Computed values

Crystal & Symmetry & System & Functional & Remark & Result & experiment \\
\hline
β-titanium & - & - & PBE & - & theoretical density 4.604 g/cm3; mean NN distance 2.820 Å; lattice constant a 3.256 Å; average distance from the Ti site to its 8 nearest neighbors 2.820 Å & density = 4.32 g/cm³ (β, bcc, high-temperature phase, actual measurement temperature unclear), a = 3.306 Å (β, X-ray diffraction) \\
BaFe2HfO6 & P4/mmm, #123 & - & SCAN & - & density of electronic states g(E) within roughly 0.2 eV on either side of the Fermi level 0.438 states/eV per atom; spin polarization near the Fermi level -61.97 % & - \\
zirconium chloride & P2/c, #13 & +2.4% strain along the [100] axis, no transverse cell relaxation & HSE06@PBE & - & computed minimum direct band gap 5.228 eV & - \\
rock-salt barium monoselenide & Fm-3m, #225 & at 1 GPa & PBE+D3(BJ) & - & average electron effective mass 0.39 m_0 & - \\
Ga4TeSeS2 & P3m1 & - & HSE06 & - & computed bandgap energy 1.27 eV & - \\
2H-gallium(III) antimonide & - & - & LDA & - & lowest optical-branch frequency at the BZ center (negative for an imaginary mode) 37.35 cm^-1 & - \\
Li2NiO2F & C2/m, #12 & - & PBE+U & - & lattice constant a 5.126 Å; lattice parameter b 2.813 Å; lattice constant c 14.21 Å; cell angle beta (conventional cell) 92.10 ° & - \\
3C-SiC & F-43m & - & PBEsol & - & energy per atom referenced to the P3m1 structure 0.64 meV per atom & - \\
Y2Sc2Al3N7 & R-3m, #166 & - & LAK & - & computed minimum direct band gap 1.927 eV & - \\
Sn4SSeTe2 & P2/m & - & PBE & - & cell volume per atom 29.2 Å^3/atom & - \\
InAlN2 & P3m1 & - & PBEsol & doubtful & low-frequency dielectric constant 11.0 & - \\
TiPtS2Se2 & - & two-dimensional (2D) nanosheet & PBE & - & electron affinity (EA) 5.07 eV & - \\
CsRbH2 & R-3m, #166 & - & PET-MAD-S 1.6 (machine-learned potential) & - & bulk modulus K 11 GPa & - \\
CdHgTe2 & P4/mmm, #123 & - & PBE & - & density of electronic states g(E) within roughly 0.2 eV on either side of the Fermi level 0.454 states/eV per atom & - \\
SnGeO4 & Cmmm, #65 & [001]–[010] shear strain: +5.4% & PBE & - & lowest optical-branch frequency at the BZ center (negative for an imaginary mode) 88.76 cm^-1 & - \\
CoRhNiAl3 & P4mm, #99 & - & PBEsol & - & cell volume per atom 12.1 Å^3/atom & - \\
Mg2CdZnO4 & Cm & - & MACE-MPA-0 (machine-learned potential) & - & lowest optical-branch frequency at the BZ center (negative for an imaginary mode) 69.32 cm^-1 & - \\
rock-salt muriate of potash & Fm-3m, #225 & - & HSE06@PBE & - & computed minimum direct band gap 6.479 eV & band gap = 8.5 eV (NaCl type) \\
TaW5 & P2/m, #10 & - & PET-MAD-S 1.6 (machine-learned potential) & - & formation energy -0.04 eV atom⁻¹ & - \\
YGaAl2N4 & P-42m & - & r2SCAN & - & cell volume per atom 12.4 Å^3/atom & - \\
InAlAsSb & Pmm2, #25 & at 2 GPa & PET-OMAD-S (machine-learned potential) & - & cell volume per atom 21.8 Å^3/atom & - \\
Ti7C3N4 & I4mm, #107 & (001) biaxial strain, ε = +3% & PBEsol & - & density of electronic states g(E) within roughly 0.4 eV on either side of the Fermi level 0.341 states/eV per atom; energy difference ΔE with respect to the unstrained lattice 31.82 meV per atom; average of the two in-plane principal stresses (tension taken as positive) 16.71 GPa & - \\
Na2TaNbO6 & P4/m, #83 & - & PBE & - & computed minimum direct band gap 2.222 eV & - \\
In4GaAl2P7 & R3m, #160 & at 2 GPa & PBEsol & - & lattice constant a 3.993 Å; lattice constant c 68.63 Å; theoretical density 4.205 g/cm3; mean NN distance 2.404 Å; minimum distance from Al to its nearest neighbors 2.337 Å; longest center-to-vertex distance in the Al coordination polyhedron 2.406 Å & - \\
calcium titanium trioxide & R3m, #160 & - & r2SCAN & - & cell volume per atom 11.6 Å^3/atom & CaTiO3 (Pnma): volume = 11.17 Å³/atom (diffraction) \\
Mg6S5Se & P3m1, #156 & (10-10) biaxial strain, ε = -2% & PBEsol & - & computed minimum direct band gap 2.654 eV & - \\
Ta5TiN3 & Cm, #8 & - & PBE & - & formation energy -1.01 eV atom⁻¹ & - \\
LiBaLuTeO6 & F-43m & - & PBE & - & cell volume per atom 12.6 Å^3/atom & - \\
Cs2RbTaS8 & I-42m, #121 & - & MACE-MPA-0 (machine-learned potential) & - & formation energy -0.84 eV atom⁻¹ & - \\
Pb2GeSe3 & P-3m1, #164 & (10-10) biaxial strain, ε = +1% & PBE & - & cell volume per atom 28.0 Å^3/atom & - \\
GeSi5 & Cm, #8 & (001) biaxial strain, ε = +2.4% & r2SCAN & - & lattice constant a 11.04 Å; lattice parameter b 3.947 Å; lattice constant c 12.58 Å; theoretical density 2.581 g/cm3; mean NN distance 2.382 Å; minimum distance from Ge to its nearest neighbors 2.420 Å & - \\
CaCdSn & P-62m, #189 & [11-20]–[1-100] shear strain: +3.38% & LDA & - & mean NN distance 2.950 Å; minimum distance from Sn to its nearest neighbors 2.819 Å; longest center-to-vertex distance in the Sn coordination polyhedron 3.201 Å & - \\